ScGa₄Al₃N₈ [#6], uniaxial strain ∥ [100]: -3% by mBJ → hole effective mass mh* harmonically averaged over directions 0.832 m_e
PbGeSi₂O₈ [#12] by DFT-r2SCAN → hole effective mass mh* harmonically averaged over directions 1.404 m_e
ordered InSe₀.₇₅S₀.₂₅ [#187] by PBE+D3(BJ) → hole effective mass mh* harmonically averaged over directions 0.119 m_e, total energy with respect to the P3m1 configuration with 17% unlike-atom pairs 0.033 meV atom⁻¹
ScSbSeTe₂ [#8] by r2SCAN+rVV10 → hole effective mass mh* harmonically averaged over directions 0.403 m_e
Hf₂SnGeO₈ [#65], (010) plane strained biaxially by -1.5% by DFT-PBEsol → hole effective mass mh* harmonically averaged over directions 1.710 m_e, ΔE vs. the undeformed cell 10.89 meV atom⁻¹, mean in-plane stress σ∥ (positive = tensile) -9.956 GPa
W₂Mo₂SSe₇ [#156] by optB88-vdW → hole effective mass mh* harmonically averaged over directions 1.043 m_e
Pb₃GeSSe₂Te, two-dimensional (2D) nanosheet, uniaxial Δa/a0 = +1.5%, with a the shortest lattice vector by DFT-PBE → hole effective mass mh* harmonically averaged over directions 0.262 m_e, ΔE vs. the undeformed cell 0.988 meV atom⁻¹, uniaxial stress (tension positive) 0.475 N/m
YScBN₃ [#44] by DFT-r2SCAN → hole effective mass mh* harmonically averaged over directions 1.198 m_e
ordered CdS₀.₅Te₀.₅ [#8] by DFT-PBE → hole effective mass mh* harmonically averaged over directions 0.179 m_e
ordered In₀.₆Sc₀.₄N [#166] by DFT-PBE → hole effective mass mh* harmonically averaged over directions 0.422 m_e
KScZr₂O₆ [#25] by vdW-DF2 (remark: doubtful) → hole effective mass mh* harmonically averaged over directions 2.173 m_e
wurtzite InP [P63mc] by mBJ → hole effective mass mh* harmonically averaged over directions 0.300 m_e; vs expt.: InP (P63mc): hole mass = 0.81 m_e (nanostructure, along c, magneto-photoluminescence up to 29 T)
ordered Hf₀.₅Zr₀.₅Se₂ [#11] by GLLB-SC → hole effective mass mh* harmonically averaged over directions 0.534 m_e
ordered Sn₀.₂₅Si₀.₇₅S₂ [#5], +5.4% shear, axes [010] and [001] by DFT-PBE (remark: doubtful) → hole effective mass mh* harmonically averaged over directions 0.954 m_e
Ba₃Si₆N₄O₉ [#143], +3% (0001) biaxial strain, out-of-plane dimension fixed by DFT-PBEsol (remark: doubtful) → hole effective mass mh* harmonically averaged over directions 4.066 m_e
KLaSiS₄ [#11], uniaxial strain ∥ [100]: -1.5% by DFT-r2SCAN (remark: doubtful) → hole effective mass mh* harmonically averaged over directions 0.724 m_e
ordered Sc₀.₂₅Al₀.₇₅N [#8] by vdW-DF2 → hole effective mass mh* harmonically averaged over directions 2.857 m_e
Mg₂Zn₂S₃Se [#156], (101̄0) plane strained biaxially by +0.8% by DFT-PBEsol → hole effective mass mh* harmonically averaged over directions 0.568 m_e, ΔE vs. the undeformed cell 0.691 meV atom⁻¹
TaNbO5 [P2/m], at 20 GPa by DFT (LDA) → hole effective mass mh* harmonically averaged over directions 2.481 m_e
Ge₂As₂Te₅ [#164], uniaxial strain ∥ [112̄0]: +3% by rev-vdW-DF2 (remark: doubtful: the gap is so narrow that the bands may be inverted) → hole effective mass mh* harmonically averaged over directions 0.056 m_e
Li₂AgAs [#63], using the Li₂AgSb cell parameters by DFT-PBE (remark: doubtful) → hole effective mass mh* harmonically averaged over directions 0.279 m_e
yavapaiite-type BaGeP₂O₈ by DFT-PBE (remark: doubtful) → hole effective mass mh* harmonically averaged over directions 2.209 m_e
InGaB₂N₄ [#6] by DFT-PBEsol → hole effective mass mh* harmonically averaged over directions 0.445 m_e
GeSi2 [I-4m2], +2% uniaxial strain along [001], other dimensions held by DFT-PBEsol → hole effective mass mh* harmonically averaged over directions 0.161 m_e, ΔE vs. the undeformed cell 3.648 meV atom⁻¹, applied uniaxial stress (σ > 0 for tension) 2.804 GPa